DFT (r2SCAN) gives an ultrathin sheet of Cr2I2ClBr3 (-0.5% equibiaxial in-plane strain) a magnetization M of 0.8 μB per atom. DFT-PBEsol predicts that Ir3Pd (space group Pm-3m) has a c44 of 190.7 GPa, a ν_VRH of 0.295, a longitudinal acoustic velocity (polycrystalline average) of 5.246 km s⁻¹, an aggregate shear-wave velocity VS of 2.831 km s⁻¹ and an elastic Debye temperature θD of 388.9 K. PET-OMat-S (machine-learned potential) gives Na2TaNbAs4 (space group C2/m) (remark: doubtful: it relaxed to a cell whose proportions differ from the given one's by over 8%) a VRH shear modulus G of 16.77 GPa and a modulus of elasticity (Hill average) of 44.74 GPa. DFT-PBE gives Al5NP4 (space group R3m) (fixed Ga5NP4 cell) an average nearest-neighbour interatomic distance of 2.247 Å and a first-shell ⟨d⟩ at the Al site of 2.308 Å. DFT-PBEsol gives RuAl2B6 (space group R-3m) (ordered R-3m structure with 42% unlike-atom pairs) (remark: doubtful: it includes the strain energy of another functional's geometry) an energy relative to the R-3m ordering with 67% unlike pairs of -7.171 meV/atom. DFT (r2SCAN) gives AgZrS2 (space group R3m) a theoretical E_gap of 0.0 eV. RPBE predicts that clausthalite (PbSe) has a VRH shear modulus G of 25.43 GPa, a modulus of elasticity (Hill average) of 63.41 GPa, a c11 of 101.1 GPa, a c12 of 12.13 GPa, a c44 of 17.17 GPa and a ν_VRH of 0.247. When it is measured, the shear modulus is 25.3 GPa (300 K, ultrasonic pulse-echo), the Young's modulus is 64.3 GPa (polycrystal, PECS sintered, resonant ultrasound spectroscopy), the C11 is 123.7 GPa (300 K), the C12 is 19 GPa (cubic), the C44 is 15.9 GPa (rock salt, 298 K) and the Poisson's ratio is 0.29 (rock salt, ultrasonic sound velocity). PBE0@PBE predicts that Na2CO3 (space group C2/m) ((001) biaxial strain, ε∥ = +2.4%, ε⊥ = 0) has a theoretical min. direct gap of 6.288 eV. PBE+U predicts that Mn6WO12 (space group R-3) has a formation energy per atom of -2.0 eV atom⁻¹. SevenNet-0 (machine-learned potential) predicts that CoTa2 (space group Fm-3m) has a min. optical phonon freq. at Γ (imag. as negative) of 96.13 cm⁻¹. DFT-PBE predicts that Sc5In3N8 (space group Pmm2) (+2.4% uniaxial strain along [010]) has a distance from nitrogen to the furthest atom in its first coordination sphere of 2.420 Å and a mean lateral strain ε_lat of -0.642 %. hybrid DFT (HSE06) gives Ga2AlP3 (space group P3m1) a theoretical min. direct gap of 2.926 eV. DFT-PBEsol gives AgInPBr (space group P2/m) (at 1.5 GPa) a distance from bromine to the furthest atom in its first coordination sphere of 3.080 Å and a ΔV/V of -2.480 %. DFT-PBEsol predicts that TaWCo6 (space group P-6m2) (uniaxially strained by -3% along [0001], zero transverse strain) has an electronic density of states near the Fermi level (within about 0.2 eV) of 0.904 states/eV per atom and a uniaxial stress (tension positive) of -18.36 GPa. DFT-PBE gives an ultrathin sheet of PbO a min. optical phonon freq. at Γ (imag. as negative) of 78.38 cm⁻¹. PET-MAD-S 1.6 (machine-learned potential) predicts that TaMoC2 (space group C2/m) has a volume per atom of 11 Å³ per atom.